{"formula": "Pb4SnS3Te2", "sg": "I4mm", "xc": "SCAN", "remark": "doubtful: the gap is so narrow that the bands may be crossed or inverted", "calculated direct gap Eg,dir [eV]": 0.191}
{"formula": "GeCl₂ (germanium(II) chloride)", "case": "ultrathin sheet", "xc": "GGA-PBEsol", "IP [eV]": 6.86}
{"formula": "Al2 Cu2 Ga1", "sg": "P3m1", "xc": "GGA-PBEsol", "calculated density [g/cm3]": 5.723, "mean NN distance [Å]": 2.456, "lattice parameter along the a axis [Å]": 4.110, "lattice parameter c [Å]": 4.973, "average nearest-neighbor distance at the 11-coordinate Cu site [Å]": 2.602}
{"formula": "Ga2 Ge1 Te4", "case": "ultrathin sheet", "xc": "GGA-PBE", "average DOS within approximately ±0.2 eV of the Fermi level [states/eV per atom]": 0.292}
{"formula": "Sc2 Si3 V3", "sg": "Amm2", "xc": "GGA-PBE", "magnetic moment per atom [μ_B/atom]": 0.03}
{"formula": "Al1 Ga2 In1 N6 Y2", "sg": "P1", "case": "+1.5% uniaxial strain along [001]", "xc": "DFT-LDA", "longest Y bond length in the first coordination shell [Å]": 2.332, "mean transverse normal strain [%]": -0.571}
{"formula": "Al2 As1 Ga6 P7", "sg": "P3m1", "case": "+2.25% biaxial strain in the (0001) plane", "xc": "r2SCAN meta-GGA", "me* [m_e]": 0.19}
{"formula": "As2 Cu3 Pd1", "sg": "P4̄m2", "xc": "MACE-MPA-0 (machine-learned potential)", "lowest zone-centre optic mode frequency (negative when imaginary) [cm⁻¹]": 49.90}
{"formula": "HfZr3Se8", "sg": "Cmmm", "xc": "GGA-PBEsol", "V/N [A^3/atom]": 22.5}
{"formula": "In2 N1 P1", "sg": "P4̄m2", "xc": "GGA-PBEsol", "polycrystalline shear modulus in the Voigt-Reuss-Hill approximation [GPa]": 35.63, "VRH-averaged elastic modulus E [GPa]": 94.59, "C11 [GPa]": 152.9, "C12 [GPa]": 49.06, "C13 [GPa]": 74.98, "C33 [GPa]": 118.0}
{"formula": "Cl3 I1 Li1 Na3", "sg": "R3m", "case": "+2% biaxial strain in the (0001) plane", "xc": "DFT-LDA", "calculated Eg [eV]": 2.87}
{"formula": "SiGe", "sg": "Ama2", "case": "-1.6% uniaxial strain along [100]", "xc": "r2SCAN meta-GGA", "lattice parameter along the a axis [Å]": 3.862, "b lattice parameter [Å]": 11.15, "lattice parameter c [Å]": 7.850, "calculated density [g/cm3]": 3.959, "mean NN distance [Å]": 2.374, "shortest Si nearest-neighbour distance [Å]": 2.364}
{"formula": "HfVNb2N4", "sg": "P2/m", "case": "on the lattice of HfTaNb2N4", "xc": "r2SCAN meta-GGA", "magnetic moment per atom [μ_B/atom]": 0.17}
{"formula": "CrMoO6", "sg": "Imma", "case": "at 4.5 GPa", "xc": "GGA-PBEsol", "V/N [A^3/atom]": 12.8}
{"formula": "LiNiGa2", "sg": "Fm-3m", "case": "on the lattice of LiPtGa2", "xc": "GGA-PBEsol", "remark": "without LO-TO splitting", "top zone-centre optical mode [cm⁻¹]": 362}
{"formula": "NaGaSi2O6", "sg": "C2/c", "expt.": "a = 9.553, b = 8.698, c = 5.268 Å (clinopyroxene (beta, low-density form), single crystal, 295 K, single-crystal XRD, on the paper's own axes)", "xc": "GGA-PBE", "lattice parameter along the a axis [Å]": 9.727, "b lattice parameter [Å]": 8.831, "lattice parameter c [Å]": 5.347, "calculated density [g/cm3]": 3.724, "mean NN distance [Å]": 1.741, "interaxial angle β in the conventional cell [deg]": 108.0}